At the GGA-PBEsol level, Ru5Ni [P-3m1] shows a theoretical VBM–CBM gap of 0.00 eV. At the DFT-LDA level, Al1 Ga2 La1 O6 [R3, no. 146] (with the lattice vectors of InAlGa2O6) shows a theoretical VBM–CBM gap of 3.50 eV. At the revPBE+D3(BJ) level, AlBNAs [R3m] shows a theoretical VBM–CBM gap of 0.32 eV. According to GGA-PBE, Ge<sub>4</sub>TeSe<sub>3</sub> [R3m, rhombohedral] (+3.6% uniaxial deformation along [0001]) (remark: doubtful: the k-points may have missed a band edge, or a crossing of bands) has a theoretical VBM–CBM gap of 0.31 eV. According to HSE06@PBE, a 2D form of BiInSe<sub>3</sub> (in-plane strain: +1.6%, biaxial) has a theoretical VBM–CBM gap of 1.54 eV. At the GGA-PBEsol level, BaSe [Fm-3m, cubic] (constrained to the BaS lattice) shows a theoretical VBM–CBM gap of 1.75 eV. Measurements on unstrained BaSe (Fm-3m) find a band gap of 3.7 eV. According to PBE0@PBE, AlBN<sub>2</sub> [P3m1, trigonal] (at p = 8 GPa) has a theoretical VBM–CBM gap of 6.14 eV. According to HSE, WZ AlAs has a theoretical VBM–CBM gap of 2.42 eV. Experimentally, AlAs (phase not stated) has a band gap of 2.22 eV (77 K, indirect). According to GGA-PBE, Rb2Cs2PI [R-3m] (remark: doubtful: the gap is so narrow that the bands may be crossed or inverted) has a theoretical VBM–CBM gap of 0.04 eV. According to r2SCAN+D3(BJ), GaSb [P6<sub>3</sub>mc, hexagonal] (constrained to the InSb lattice) has a theoretical VBM–CBM gap of 0.00 eV. As measured, unstrained GaSb (zincblende, F-43m) has a band gap of 0.81 eV (4 K). At the PBE+D3(BJ) level, ZrSSe [P3m1, trigonal] (+2.4% uniaxial deformation along [11-20]) shows a theoretical VBM–CBM gap of 0.42 eV. Measurements on ZrSSe (P-3m1) find a band gap of 1.46 eV (single crystal, n-type, approximate). According to optB88-vdW, KBiZr<sub>2</sub>O<sub>6</sub> [P4/mmm, tetragonal] has a theoretical VBM–CBM gap of 1.96 eV. At the GLLB-SC level, Pb2ZrSnO6 [R3m] (-1.6% biaxial strain in the (0001) plane) shows a theoretical VBM–CBM gap of 5.16 eV. According to PBE0@PBE, a 2D form of Bi<sub>4</sub>TeSe<sub>5</sub> has a theoretical VBM–CBM gap of 1.93 eV. At the rev-vdW-DF2 level, a 2D form of TiMoTe<sub>4</sub> (uniaxially strained by +2% along a shortest lattice vector, transverse dimensions unchanged) shows a theoretical VBM–CBM gap of 0.00 eV. According to PBE0@PBE, HfZrO<sub>4</sub> [P-4m2, tetragonal] ((110) plane strained biaxially by +1.6%) has a theoretical VBM–CBM gap of 6.96 eV. At the HSE level, AlPS4 [I222] (+2.4% biaxial strain in the (001) plane, other dimensions held) shows a theoretical VBM–CBM gap of 3.59 eV. At the vdW-DF-cx level, tetragonal PbTiO<sub>3</sub> shows a theoretical VBM–CBM gap of 1.74 eV. At the GGA-PBE level, CoCr<sub>2</sub>O<sub>4</sub> [F-43m, cubic] ((111) plane strained biaxially by -0.75%) shows a theoretical VBM–CBM gap of 0.18 eV. In the lab, unstrained CoCr2O4 (Fd-3m) shows a band gap of 2.5 eV (single crystal, 10 K, optical conductivity onset from reflectivity). According to GGA-PBE, NiFe<sub>2</sub>O<sub>4</sub> [Fd-3m, cubic] (at p = 5 GPa) has a theoretical VBM–CBM gap of 0.00 eV. According to r²SCAN, ScGaAlInO6 [R3] has a theoretical VBM–CBM gap of 3.59 eV. At the DFT-LDA level, TaSnTe4 [P-6m2] shows a theoretical VBM–CBM gap of 0.00 eV. At the HSE06@PBE level, KLi<sub>2</sub>BN<sub>2</sub> [I4/mmm, tetragonal] shows a theoretical VBM–CBM gap of 4.83 eV. According to GW (G0W0@PBEsol), Y<sub>3</sub>InN<sub>4</sub> [Cmmm, orthorhombic] has a theoretical VBM–CBM gap of 1.46 eV. At the mBJ level, AlN (+1% uniaxial deformation along [0001]) shows a theoretical VBM–CBM gap of 5.33 eV. As measured, unstrained AlN (adamantine, P63mc) has a band gap of 6.2 eV (300 K). According to r²SCAN, TiNiSi2 [P4/mmm] has a theoretical VBM–CBM gap of 0.00 eV. According to HSE, CuSe<sub>2</sub>NbO<sub>7</sub> [Cmcm, orthorhombic] has a theoretical VBM–CBM gap of 1.31 eV. At the GGA-PBEsol level, LaTaO<sub>4</sub> [Cmc2<sub>1</sub>, orthorhombic] shows a theoretical VBM–CBM gap of 3.31 eV. At the r²SCAN level, HfCoGa<sub>5</sub> [P4/mmm, tetragonal] shows a theoretical VBM–CBM gap of 0.00 eV. At the DFT-LDA level, WS<sub>2</sub> [P6<sub>3</sub>/mmc, hexagonal] ((0001) plane strained biaxially by -1.2%) shows a theoretical VBM–CBM gap of 0.86 eV. Experimentally, unstrained WS2 (P63/mmc) has a band gap of 1.3 eV (approximate). According to DFT-LDA, MgCd<sub>3</sub>Te<sub>4</sub> [P3m1, trigonal] (+3% strain along [11-20], no Poisson relaxation) has a theoretical VBM–CBM gap of 0.83 eV. According to HSE, Cd<sub>5</sub>STe<sub>4</sub> [R3m, rhombohedral] has a theoretical VBM–CBM gap of 1.10 eV.